Simulation summary

tetragonal Ru<sub>2</sub>WGe [P4/mmm]; PET-OMat-S (machine-learned potential); single-crystal elastic constant C44 86.44 GPa; ν (Hill average) 0.336; longitudinal wave velocity of the polycrystalline aggregate 5.292 km/s; shear sound speed (polycrystalline) 2.629 km/s; elastic Debye temperature θ<sub>D</sub> 361.1 K
orthorhombic Mg<sub>2</sub>CdSeTe<sub>2</sub> [C222], in the CdMg<sub>2</sub>STe<sub>2</sub> lattice; r2SCAN meta-GGA; average nearest-neighbor distance ⟨d<sub>NN</sub>⟩ 2.709 Å; mean distance between the selenium site and the 4 closest atoms 2.625 Å
cubic Fe<sub>4</sub>MoSc [F-43m]; PET-OMat-S (machine-learned potential); lowest zone-center optical phonon frequency (negative if imaginary) 92.93 cm-1
hexagonal LuCsS<sub>2</sub> [P6<sub>3</sub>/mmc]; DFT (PBEsol); theoretical density 5.795 g/cm³; average nearest-neighbor distance ⟨d<sub>NN</sub>⟩ 2.868 Å; lattice parameter along the a axis 3.949 Å; unit-cell edge length c 15.78 Å; mean distance between the lutetium site and the 6 closest atoms 2.693 Å [experimental value: a = 3.98 Å]
tetragonal ScSb<sub>2</sub>O<sub>4</sub>Cl [P4/mmm]; LDA (VWN); m<sub>h</sub>* (harmonic average over directions) 0.743 m0
orthorhombic TaSi<sub>2</sub> [Cmcm]; r2SCAN meta-GGA; density of states N(E) averaged over approximately E<sub>F</sub> ± 0.2 eV 0.368 states/eV per atom
tetragonal Pd<sub>2</sub>Ti [I4/mmm], -3% [001] uniaxial strain; HSE06 hybrid DFT; lowest zone-center optical phonon frequency (negative if imaginary) 144.4 cm-1
Ga2Al2PSb3 [P3m1]; HSE06 hybrid DFT (remark: doubtful: it includes the strain energy of another functional's geometry); ΔE<sub>f</sub> -0.31 eV per atom
cubic InPd<sub>2</sub>Cu [Fm-3m]; HISS; theoretical band gap E<sub>g</sub> 0.00 eV
ScSbV2O8 [P2]; r2SCAN meta-GGA; ΔE<sub>f</sub> -2.49 eV per atom
ScSnTe [P4/nmm], -1% biaxial strain in the (001) plane; DFT (PBEsol); lowest zone-center optical phonon frequency (negative if imaginary) 34.33 cm-1
Cr3Si [Fm-3m]; MACE-MPA-0 (machine-learned potential) (remark: without LO-TO splitting); highest Γ-point phonon frequency 301 cm-1
Mg2Zn2STe2Se [Pm], on the lattice of Cd2Zn2STe2Se; TPSSh; theoretical band gap E<sub>g</sub> 1.67 eV
monoclinic NbBiPb<sub>2</sub>O<sub>6</sub> [C2/m]; MACE-MPA-0 (machine-learned potential); mean atomic volume 15.6 Å³ per atom
orthorhombic Ag<sub>3</sub>W [Pmmm]; HSE06 hybrid DFT; lowest zone-center optical phonon frequency (negative if imaginary) 50.93 cm-1
MoV2C2 [R-3m]; HSE06 hybrid DFT; ΔE<sub>f</sub> -0.38 eV per atom